DFT results

Q: What does PBE give for ordered Mg0.5Zn0.5O (R-3m, No. 166) ((0001) biaxial strain, ε = -1.5%)?
A: The strain energy Es is 5.346 meV/atom and the average in-plane stress (σxx + σyy)/2 (tensile > 0) is -5.345 GPa.

Q: What does PBE give for zirconium titanium niobium nitride (Zr2Ti4NbN7) (R-3m, No. 166) (at 6 gigapascals)?
A: The a-axis length is 3.073 angstrom, the unit-cell edge length c is 52.74 angstrom, the ρ_calc is 6.522 g/cm3, the ⟨dNN⟩ is 2.162 angstrom, the d_min(Zr–first shell) is 2.233 angstrom and the maximum first-shell bond length around zirconium is 2.244 angstrom.

Task: estimate the SevenNet-0 (machine-learned potential) result for CoVTe4 (Cmmm).
Answer: heat of formation -0.17 eV atom⁻¹

Q: What does PBEsol give for TaNbB2 (Amm2) (+1% uniaxial strain along [100])?
A: The a-axis length is 3.180 angstrom, the unit cell dimension b is 3.259 angstrom, the unit-cell edge length c is 8.653 angstrom, the ρ_calc is 10.94 g/cm3, the ⟨dNN⟩ is 2.146 angstrom and the d_min(Ta–first shell) is 2.394 angstrom.

Task: estimate the LDA result for α′-FeCo.
Answer: heat of formation 0.04 eV atom⁻¹

Q: What does r²SCAN give for Pt2Pd2GeSi3 (Pm) (-3.6% uniaxial strain along [100])?
A: The a-axis length is 5.424 angstrom, the unit cell dimension b is 3.635 angstrom, the unit-cell edge length c is 6.121 angstrom, the ρ_calc is 10.46 g/cm3, the ⟨dNN⟩ is 2.420 angstrom and the d_min(Pt–first shell) is 2.401 angstrom.

Q: What does optB88-vdW give for NbYSe2Te2 (P-6m2, No. 187) (at 4 gigapascals)?
A: The N(E) within ~0.2 eV of EF is 0.939 states/eV per atom.

Task: estimate the LDA result for nickel indium oxide (NiIn2O4) (Fd-3m, No. 227) (remark: doubtful: it includes the strain energy of another functional's geometry).
Answer: heat of formation -1.35 eV atom⁻¹

Task: estimate the MACE-MPA-0 (machine-learned potential) result for NaSrIn3P4 (P-43m).
Answer: longitudinal wave speed cL in a polycrystal 4.017 km s⁻¹, transverse elastic wave velocity in the polycrystal 1.662 km s⁻¹ and Debye temperature ΘD from the average sound velocity 183.6 K

Q: What does MACE-MPA-0 (machine-learned potential) give for Cu2CrO4 (C2/c)?
A: The G_Hill is 36.35 GPa, the isotropic Young's modulus in the Voigt–Reuss–Hill (VRH) scheme is 100.8 GPa, the Poisson's ratio from the Hill-averaged bulk and shear moduli is 0.387, the longitudinal wave speed cL in a polycrystal is 5.954 km s⁻¹, the transverse elastic wave velocity in the polycrystal is 2.560 km s⁻¹ and the Debye temperature ΘD from the average sound velocity is 394.6 K.

Task: estimate the PBE+D3(BJ) result for MoTiSe2Te2 (P-6m2, No. 187) ((0001) biaxial strain, ε = -0.8%).
Answer: volume 22.1 Å³ per atom

Q: What does LDA give for lanthanum yttrium oxide (La3YO6) (R-3, No. 148) ((0001) biaxial strain, ε = -3%) (remark: doubtful)?
A: The hole eff. mass (directional harmonic avg.) is 4.833 mₑ.

Q: What does PET-OMat-S (machine-learned potential) give for ordered Ge0.25Si0.75O2 (C2/m, No. 12)?
A: The volume is 8.4 Å³ per atom.

Q: What does PBE+D3 give for Mg4SiGe (R-3m) (+1.6% biaxial strain in the (0001) plane) (remark: doubtful: the gap is so narrow that the bands may be crossed or inverted)?
A: The calculated Eg is 0.09 eV.

Task: estimate the r²SCAN result for ordered Si0.5Ge0.5 (C2/c, No. 15).
Answer: calculated lowest direct bandgap 0.888 eV

Task: estimate the PBEsol result for Ru2GeSi (P21) (+1.5% uniaxial strain along [100]).
Answer: strain energy Es 1.544 meV/atom and uniaxial normal stress (compression negative) 2.477 GPa

Task: estimate the r²SCAN+D3(BJ) result for ordered InSe0.625S0.375 (P3m1, No. 156) (remark: doubtful: it includes the strain energy of another functional's geometry).
Answer: heat of formation -0.70 eV atom⁻¹

Q: What does r²SCAN+rVV10 give for titanium(IV) sulfide (TiS2) (P-3m1, No. 164)?
A: The calculated Eg is 0.15 eV.
In the lab, it shows a band gap of 0.17 eV (1T).

Q: What does PBEsol give for MoCo3GeSi3 (R3) (at 6 GPa)?
A: The N(E) within ~0.2 eV of EF is 0.725 states/eV per atom.

Q: What does LDA give for Al7PAs6 (Imm2, No. 44) ((001) biaxial strain, ε = +1%) (remark: doubtful: it includes the strain energy of another functional's geometry)?
A: The strain energy Es is 6.290 meV/atom.

Q: What does optB88-vdW give for ZrSSe (P3m1) (remark: without LO-TO splitting)?
A: The highest optical phonon frequency at Γ is 303 1/cm.

Q: What does PET-OMat-S (machine-learned potential) give for Ge2Si3 (C2/m) (remark: without LO-TO splitting)?
A: The highest optical phonon frequency at Γ is 489 1/cm.

Q: What does PBE give for Mg3CdS2Se2 (P3m1, No. 156) (at 8 gigapascals)?
A: The G_Hill is 10.29 GPa, the isotropic Young's modulus in the Voigt–Reuss–Hill (VRH) scheme is 29.61 GPa, the C11 is 96.63 GPa, the C12 is 77.11 GPa and the C13 is 67.66 GPa.

Q: What does PBE give for lead titanium tantalum oxide (Pb2TiTaO6) (P4/mmm, No. 123)?
A: The volume is 13.2 Å³ per atom.

Q: What does revTPSS give for TaLi2SbO6 (R-3, No. 148)?
A: The electron effective mass m* is 0.64 mₑ.

Task: estimate the PBEsol result for Mg2PBr (P-6m2, No. 187) (+1.5% shear, axes [1-100] and [11-20]).
Answer: ⟨dNN⟩ 2.641 angstrom, d_min(Mg–first shell) 2.638 angstrom and maximum first-shell bond length around magnesium 2.665 angstrom

Task: estimate the PBEsol result for cesium platinum carbide (Cs2PtC2) (P-3m1, No. 164).
Answer: a-axis length 5.598 angstrom, unit-cell edge length c 5.198 angstrom, ρ_calc 5.707 g/cm3, ⟨dNN⟩ 2.214 angstrom, d_min(Cs–first shell) 3.279 angstrom and maximum first-shell bond length around cesium 3.712 angstrom
Measurements on it find a = 5.63, c = 5.229 Å (diffraction).

Task: estimate the PBE result for tetragonal Zr2Cu.
Answer: min. optical phonon freq. at Γ (imag. as negative) 128.0 1/cm

Task: estimate the PBEsol result for a free-standing 2D crystal of ZrTiNTe2 (+0.75% in-plane biaxial strain) (remark: doubtful).
Answer: vacuum work function 4.52 eV

Q: What does PBEsol give for potassium lanthanum tin oxide (KLaSn2O6) (P4/mmm, No. 123)?
A: The ρ_calc is 6.339 g/cm3, the ⟨dNN⟩ is 2.185 angstrom, the a-axis length is 4.048 angstrom, the unit-cell edge length c is 8.176 angstrom and the average distance from the Sn site to its 6 nearest neighbors is 2.046 angstrom.

Q: What does PBE0 give for tantalum bismuth vanadium oxide (TaBiV2O10) (Pm, No. 6) (at 6 gigapascals)?
A: The calculated lowest direct bandgap is 2.832 eV.

Q: What does PBEsol give for Mg2ZrTiO6 (P4/mmm) (remark: doubtful: it includes the strain energy of another functional's geometry)?
A: The heat of formation is -2.58 eV atom⁻¹.